Computed values

- Ag7In3 in P3m1, +1.6% uniaxial strain along [0001]: GGA-PBE (remark: doubtful: the k-mesh, or the interpolation on it, may be too coarse) volume 20.4 Å³/atom
- rhombohedral F₆MnW in No. 148, (0001) biaxial strain, ε = +0.8%: GGA-PBE volume 16.6 Å³/atom
- orthorhombic MnNi₄Pd₂Pt in No. 47: GGA-PBE volume 13.0 Å³/atom
- orthorhombic AsCuPtS₂ in No. 36, -2.4% uniaxial deformation along [010]: r²SCAN volume 17.3 Å³/atom; vs measured: unstrained AsCuPtS2 (Cmc21): volume = 17.45 Å³/atom (diffraction)
- TiSiO4 in F-43m: GGA-PBE volume 20.9 Å³/atom
- trigonal MnSSeZn in No. 156, (0001) biaxial strain, ε = +0.8%: MACE-MPA-0 (machine-learned potential) volume 23.3 Å³/atom
- AgInO2 in R-3m: MACE-MPA-0 (machine-learned potential) volume 13.9 Å³/atom; vs measured: volume = 14.63 Å³/atom (diffraction)
- trigonal AlInN₃Sc in No. 156: AM05 volume 10.7 Å³/atom
- cubic SrF2 in Fm-3m, -0.5% biaxial strain in the (110) plane: r²SCAN volume 16.1 Å³/atom; vs measured: unstrained SrF2 (Fm-3m): volume = 16.26 Å³/atom (diffraction)
- TlIn3SbBi3 in Amm2, +3% biaxial strain in the (001) plane: GGA-PBE volume 31.4 Å³/atom
- Janus SnSSe in P3m1, +2.4% uniaxial strain along [11-20]: PBE+D3(BJ) volume 24.3 Å³/atom
- monoclinic GeSi₂Sn₅ in No. 8: GGA-PBE volume 30.5 Å³/atom
- AgI-IV, (001) biaxial strain, ε = -1.5%: PBE+D3(BJ) volume 29.9 Å³/atom; vs measured: unstrained AgI (P6mm): volume = 34.45 Å³/atom (diffraction)
- monoclinic Cs₂F₄I₂Pd in No. 12, (010) biaxial strain, ε = +1.2%: GGA-PBE volume 32.5 Å³/atom
- trigonal CSi₅ in No. 156: GGA-PBEsol volume 16.6 Å³/atom
- GaInNSb in P3m1, at 1.5 GPa: rVV10 volume 20.5 Å³/atom